First-principles data

β-uranium disilicide (P6/mmm); GGA-PBEsol; lattice constant a 3.999 Å; lattice constant c 3.756 Å; density 9.393 g/cm³; mean distance to the nearest neighbour 2.531 Å; shortest distance from U to its first shell of neighbours 2.976 Å; longest distance from U to its first shell of neighbours 2.976 Å; vs experiment: a = 4.028, c = 3.852 Å (X-ray diffraction), density = 9.25 g/cm³ (β, hexagonal, X-ray density)
Li-Nb-Os-Sn compound LiNbOsSn (F4̄3m); r²SCANh; volume 16 Å³/atom
half-Heusler UPtSn; HSE03; volume 25 Å³/atom; vs experiment: volume = 24.14 Å³/atom (diffraction)
melilite-type Ba₂CuGe₂O₇; PET-OMat-S (machine-learned potential); volume 17 Å³/atom
TiZr2Se3Te3 (P3m1); r²SCAN+rVV10; formation energy -1.2 eV/atom
C₇H₉N (C2/c), 1.5 GPa; HSE06+D3; calculated smallest direct gap 4.899 eV
PtPdSe₃S (P1̄), P1̄-ordered, unlike-pair fraction 42%; rev-vdW-DF2 (remark: doubtful: it relaxed to a cell whose proportions differ from the given one's by over 8%); volume 22 Å³/atom
Rb₂KCu₃As₂ (rubidium potassium copper arsenide) (R3̄m); MACE-MPA-0 (machine-learned potential); shear modulus (Hill average) 5.12 GPa; Young's modulus (Hill average) 14.16 GPa; elastic constant C11 33.81 GPa; elastic constant C12 10.59 GPa; elastic constant C13 13.99 GPa; elastic constant C33 37.28 GPa
In₄Al₂N₃As₃ (P3m1), 6 GPa; PET-MAD-S 1.6 (machine-learned potential); volume 18 Å³/atom
zinc-blende cadmium sulfide, applied [110]–[001] shear of +0.75%; HSE; calculated band gap 2.1 eV; vs experiment: unstrained CdS (cubic, F-43m): band gap = 2.41 eV
Cs₂SrClI₃ (Immm); r²SCAN; mean electron effective mass 0.36 m_e
BaPbRu₂O₆ (barium lead ruthenium oxide) (P3m1); GGA-PBEsol; formation energy -1.5 eV/atom
V2AlC (R-3m); BLYP; density of states within about 0.2 eV of the Fermi level 0.865 states/eV per atom; mean Fermi velocity 2.374 10⁵ m/s
alpha′-Ag3In (Pm-3m); GGA-PBEsol; volume 18 Å³/atom; vs experiment: volume = 17.79 Å³/atom (diffraction)
CaAu4In2 (I4/mmm), -1% biaxial strain in the (100) plane; GGA-PBEsol; density of states within about 0.2 eV of the Fermi level 0.298 states/eV per atom; energy relative to the unstrained cell 1.708 meV/atom; mean in-plane stress, positive in tension -1.356 GPa
copper(II) chloride (CuCl₂), two-dimensional crystal; DFT-LDA; density of states within about 0.2 eV of the Fermi level 0.860 states/eV per atom
V₂Pt₃S₆Se₄ (P3m1); r²SCAN+D3(BJ); formation energy -0.6 eV/atom
CaAg₂S₂ (calcium silver sulfide) (P3̄m1), 10 GPa; PET-MAD-S 1.6 (machine-learned potential); volume 18 Å³/atom
Y₃Ni₃Mg₂N₂ (yttrium nickel magnesium nitride) (R3̄m); r²SCAN; calculated band gap 0.0 eV
Ti-Nb-Co-Al compound Ti₂Nb₂CoAl₇ (Imm2); PET-OMat-S (machine-learned potential); formation energy -0.4 eV/atom
Ti₃CoS₆ (titanium cobalt sulfide) (R3), R3-ordered, unlike-pair fraction 45%; PET-OMat-S (machine-learned potential); formation energy -1.2 eV/atom
Ga₃B₅N₆Sb₂ (Pm), 5 GPa; GGA-PBEsol; lattice constant a 4.981 Å; lattice constant b 5.364 Å; lattice constant c 6.973 Å; density 5.266 g/cm³; mean distance to the nearest neighbour 1.616 Å; shortest distance from B to its first shell of neighbours 1.383 Å
thortveitite-type indium disilicate, 10 GPa; r²SCAN; calculated smallest direct gap 4.002 eV
HfVSe₂Te₂ (P3m1); r²SCAN+D3(BJ); net magnetic moment 0.2 μB/atom